Calculated properties

1. SiSn in P2/c: PET-OMAD-S (machine-learned potential) mean atomic volume 21.0 A^3/atom
2. GaInN₂ in Cm: PBEsol (remark: doubtful) electron band mass 0.10 m_e
3. RhCo₁₁ in Pmm2, pressure: 10 GPa: PBEsol mean atomic volume 10.3 A^3/atom
4. MgZnSSe in P3m1, biaxially strained by +3% in the (0001) plane: PBE strain along the (0001) plane normal -2.045 %
5. Al₂SeS in P-6m2, P-6m2-ordered, unlike-pair fraction 33%: PBE+D3(BJ) mean atomic volume 23.0 A^3/atom
6. Nb₂MoN₃ in Immm: PBE density of electronic states g(E) within roughly 0.2 eV on either side of the Fermi level 0.576 states/eV per atom
7. Ge₃Si₃N₈ in C2, biaxially strained by +2.4% in the (010) plane, cell otherwise fixed: HSE06@PBE calculated direct band gap 3.766 eV
8. YScAs₂ in P4/mmm: PBEsol density of electronic states g(E) within roughly 0.2 eV on either side of the Fermi level 0.122 states/eV per atom, isotropic shear modulus μ (Hill approximation) 54.58 GPa, Hill Young's modulus EH 135.1 GPa, elastic modulus C11 154.9 GPa, elastic modulus C12 75.87 GPa, elastic modulus C13 26.74 GPa
9. SnGeO₄ in Cmmm, [001]–[010] shear strain: +5.4%: rigid-ion Morse (force field) lowest optical-branch frequency at the BZ center (negative for an imaginary mode) 148.8 cm^-1
10. Ni₂AgCuAl₂ in Amm2, biaxially strained by +2.4% in the (001) plane: PBEsol mean atomic volume 15.5 A^3/atom
11. CdMnTe₂ in Cm, biaxially strained by +0.75% in the (001) plane: PBEsol0 (remark: doubtful: the step to a band edge, which was taken from another method's bands, may not hold here) calculated band gap Eg 2.73 eV [experimental value: unstrained CdMnTe2 (alloy, F-43m): band gap = 2.2 eV (293 K, optical absorption edge)]
12. RbLiTa₂O₆ in Fm-3m, pressure: 7.5 GPa: AM05 electron band mass 0.38 m_e
13. Mo₂S₃Se in P-3m1, [1-100]–[11-20] shear strain: +4.5%: LDA directionally averaged hole effective mass (harmonic mean) 0.828 m_e
14. Sn₂As₂O₇ in P2₁/c: mBJ (remark: doubtful) directionally averaged hole effective mass (harmonic mean) 2.093 m_e
15. As₅P₃O₁₂ in P1: SevenNet-0+D3(BJ) (machine-learned potential) (remark: doubtful: it relaxed to a cell whose proportions differ from the given one's by over 8%) formation energy per atom -1.37 eV per atom
16. FeCoNi₂ in Cm: MACE-MPA-0 (machine-learned potential) lowest optical-branch frequency at the BZ center (negative for an imaginary mode) 125.1 cm^-1